Computed values

## rock-salt LaTe [Fm-3m]
LDA results
remark: without LO-TO splitting
top zone-centre optical mode: 161 cm⁻¹

## C6Mo3TaW2 [P3m1]
MACE-MPA-0 (machine-learned potential) results
remark: without LO-TO splitting
top zone-centre optical mode: 618 cm⁻¹

## ordered SrZr0.5Ti0.5O3 [Fm-3m]
rigid-ion Morse (force field) results
remark: without LO-TO splitting
top zone-centre optical mode: 927 cm⁻¹

## ordered Hf0.5Ti0.5N [P4/mmm], +3% (001) biaxial strain
vdW-DF-cx results
remark: without LO-TO splitting
top zone-centre optical mode: 571 cm⁻¹

## BaLaZn2Ge2 [P-6m2]
MACE-MPA-0 (machine-learned potential) results
remark: without LO-TO splitting
top zone-centre optical mode: 184 cm⁻¹

## CoMn3Te4 [P-3m1]
PET-OMat-S (machine-learned potential) results
remark: not the ground state; without LO-TO splitting
top zone-centre optical mode: 164 cm⁻¹

## Pt2S3Se [P3m1]
LDA results
remark: without LO-TO splitting
top zone-centre optical mode: 341 cm⁻¹

## AlCu [P6_3/mmc]
MACE-MPA-0 (machine-learned potential) results
remark: without LO-TO splitting
top zone-centre optical mode: 267 cm⁻¹

## Cd4Se4SnTe [R3m]
PET-OMat-S (machine-learned potential) results
remark: without LO-TO splitting
top zone-centre optical mode: 152 cm⁻¹

## CaGa2Se4 [I-4]
PW91 results
remark: without LO-TO splitting
top zone-centre optical mode: 255 cm⁻¹

## WMoO6 [P4mm]
PET-OMat-S (machine-learned potential) results
remark: without LO-TO splitting
top zone-centre optical mode: 964 cm⁻¹

## rock-salt PbTe
rev-vdW-DF2 results
remark: without LO-TO splitting
top zone-centre optical mode: 32 cm⁻¹
measured: highest zone-centre phonon = 31.46 cm⁻¹ (rocksalt, 296 K, inelastic neutron scattering)

## As3GaIn2 [I-4m2]
PBE+D4 results
remark: without LO-TO splitting
top zone-centre optical mode: 237 cm⁻¹

## KLaO6Ru2 [Amm2], +2.4% (001) biaxial strain
GGA-PBEsol results
remark: without LO-TO splitting
top zone-centre optical mode: 704 cm⁻¹

## ScHfSi [P63/mmc]
MACE-MPA-0 (machine-learned potential) results
remark: without LO-TO splitting
top zone-centre optical mode: 308 cm⁻¹

## Ge2HfO8Si [C2/m]
SevenNet-0+D3(BJ) (machine-learned potential) results
remark: without LO-TO splitting
top zone-centre optical mode: 812 cm⁻¹

## Ge2ZrTiO6 [Fm-3m]
SevenNet-0 (machine-learned potential) results
remark: without LO-TO splitting
top zone-centre optical mode: 918 cm⁻¹

## Al2O6PbZr [P4/mmm]
MACE-MPA-0 (machine-learned potential) results
remark: without LO-TO splitting
top zone-centre optical mode: 825 cm⁻¹

## O4SiZr [I-4m2], -3.6% (001) biaxial strain
rigid-ion Morse (force field) results
remark: doubtful: it relaxed to a cell whose proportions differ from the given one's by over 8%; without LO-TO splitting
top zone-centre optical mode: 1114 cm⁻¹
measured: unstrained O4SiZr (zircon, tetragonal, I41/amd): highest zone-centre phonon = 1008 cm⁻¹ (Raman spectroscopy)

## Br4GeMg4 [P-43m]
GGA-PBEsol results
remark: without LO-TO splitting
top zone-centre optical mode: 268 cm⁻¹

## In2Al2P3Sb [Amm2]
PET-OMat-S (machine-learned potential) results
remark: without LO-TO splitting
top zone-centre optical mode: 385 cm⁻¹

## B2 NiAl [Pm-3m], +1.6% biaxial strain in the (111) plane, other dimensions held
PET-OMat-S (machine-learned potential) results
remark: without LO-TO splitting
top zone-centre optical mode: 290 cm⁻¹

## ordered Sn0.25Si0.75 [P-4m2]
LDA results
remark: without LO-TO splitting
top zone-centre optical mode: 458 cm⁻¹

## ordered Mo0.5W0.5S2 [P-6m2], +1% (0001) biaxial strain, out-of-plane dimension fixed
GFN1-xTB (tight binding) results
remark: doubtful: it relaxed to a cell whose proportions differ from the given one's by over 8%; without LO-TO splitting
top zone-centre optical mode: 438 cm⁻¹